DFT-HSE06 gives SnCd3STe3 [P3m1, trigonal] a theoretical bandgap energy of 0.42 eV.
DFT-r2SCAN gives KAgCdS2 [P2/c, monoclinic] a theoretical bandgap energy of 2.38 eV. Experimentally, KAgCdS2 (alloy, P-3m1) has a band gap of 1.92 eV (diffuse reflectance).
DFT-HSE06 gives Cd2HgZn2Te5 [I-4m2, tetragonal] (on the lattice of Mg2HgZn2Te5) a theoretical bandgap energy of 1.48 eV.
DFT-HSE06 gives Mg3Cd2ZnSe6 [P-4m2, tetragonal] a theoretical bandgap energy of 2.56 eV.